Calculated properties

At the r2SCAN+rVV10 level, FeOsC8O8 (space group C2/m) shows a heat of formation of -0.70 eV/atom.

At the AIREBO (force field) level, carbon (space group Fd-3m) shows a volume of 5.6 Å^3/atom. Measurements on C (Fd-3m) find a volume of 5.67 Å³/atom (323 K, diffraction).

According to PBEsol, Sr2TlInBr2Cl4 (space group P1) has a bulk modulus B of 18 GPa.

At the WC level, LaAgIn2 (space group R3m) (on the lattice of SrAgIn2) shows a mean density of states in a window of roughly ±0.2 eV centred on E_F of 0.701 states/eV per atom and a ⟨v_F⟩ of 3.491 10⁵ m/s.

At the PBEsol level, Fr2BaPbF6 (space group R3) shows a polycrystalline shear wave velocity of 1.209 km/s and a θ_D from elastic constants of 141.8 K.

At the PBEsol level, ZnTe (space group F-43m) (+3% shear strain between [001] and [110]) shows a strain energy E_s of 2.534 meV per atom and a shear stress of 0.970 GPa.

At the LDA level, Ti2Zn (space group P63/mmc) (on the lattice of Ti2Al) shows a net magnetization of 0.00 μB per atom.

According to PET-OMat-S (machine-learned potential), CdHgZn2Te2Se2 (space group Cm) has a G_H of 17.67 GPa, a VRH-averaged elastic modulus E of 46.48 GPa, an ω_max(Γ) of the simulation cell of 193.8 1/cm, a mixing energy relative to CdHgZn2Te4 and CdHgZn2Se4 in the Cm structure of 9.317 meV per atom, a Poisson's ratio (Hill) of 0.315 and a polycrystalline longitudinal elastic wave velocity v_l of 3.317 km/s.